DFT (r2SCAN) run on SrMg2Hf3N6 (P-3m1) finished: computed energy band gap = 0.99 eV
hybrid DFT (HSE06) run on orthorhombic Rb2Pd3Se4 (Fmmm, no. 69) finished: computed energy band gap = 1.62 eV
hybrid DFT (HSE06) run on tetragonal KLa4BiSe8 (I-4, no. 82) finished: computed energy band gap = 2.31 eV
hybrid DFT (HSE06) run on Ba2OClF (Cmme) finished: computed energy band gap = 4.71 eV
hybrid DFT (HSE06) run on orthorhombic disodium oxide (Pnma, no. 62) finished: computed energy band gap = 3.49 eV
hybrid DFT (HSE06) run on O3-sodium cobalt oxide finished: computed energy band gap = 4.11 eV
hybrid DFT (HSE06) run on Na2La3O(BO3)3 (Cm) finished: computed energy band gap = 5.12 eV
hybrid DFT (HSE06) run on cubic KSr4B3N6 (Im-3m, no. 229) finished: computed energy band gap = 2.88 eV
hybrid DFT (HSE06) run on hexagonal CsBiF4 (P6_3/mmc, no. 194) finished: computed energy band gap = 6.19 eV
hybrid DFT (HSE06) run on SnCl2 (P63/m) finished: computed energy band gap = 3.65 eV [measured: SnCl2 (Pnma): band gap 3.9 eV (300 K, diffuse reflectance)]
r2SCAN+D4 run on triclinic BiXeF9 (P-1, no. 2) finished: computed energy band gap = 1.17 eV
DFT-PBE run on hexagonal NaLi2As (P6_3/mmc, no. 194) finished: computed energy band gap = 0.84 eV
hybrid DFT (HSE06) run on AgBiP2Se6 (P-31c) finished: computed energy band gap = 2.01 eV [measured: AgBiP2Se6 (R-3): band gap 1.6 eV (an indirect gap, at 20 K, by optical transmission, on a thin flake)]
DD-r2SCANH with spin-orbit coupling run on monoclinic La2MgBe2Si2O10 (P2_1/c, no. 14) finished: computed energy band gap = 8.06 eV
hybrid DFT (HSE06) run on monoclinic BaCuP7 (P2_1, no. 4) finished: computed energy band gap = 2.00 eV
r2SCAN+rVV10 run on BaMn2OS2 (P4/mmm) finished: computed energy band gap = 0.47 eV
DFT (r2SCAN) run on orthorhombic YF3 (Pnma) finished: computed energy band gap = 8.67 eV
DFT (r2SCAN) run on hexagonal Mn6Co6BP5 (P-62m, no. 189) finished: computed energy band gap = 0.00 eV
DD-r2SCANH with spin-orbit coupling run on triclinic Zn3(SO4)2(TeO3) (P1, no. 1) finished: computed energy band gap = 7.65 eV
hybrid DFT (HSE06) run on orthorhombic Rb2Cu2TiSe4 (P222, no. 16) finished: computed energy band gap = 1.76 eV
r2SCAN+U run on orthorhombic molybdenum(VI) oxide (Cmcm, no. 63) finished: computed energy band gap = 0.44 eV [measured: MoO3 (Pnma): band gap 2.8 eV (powder, diffuse reflectance)]
DFT-PBEsol run on tetragonal TcNi6Ga (P4/mmm, no. 123) finished: computed energy band gap = 0.00 eV
hybrid DFT (HSE06) run on orthorhombic KSrNiSb (Pnma, no. 62) finished: computed energy band gap = 0.22 eV
r2SCANh run on CaSbO2I (Cmcm) finished: computed energy band gap = 3.64 eV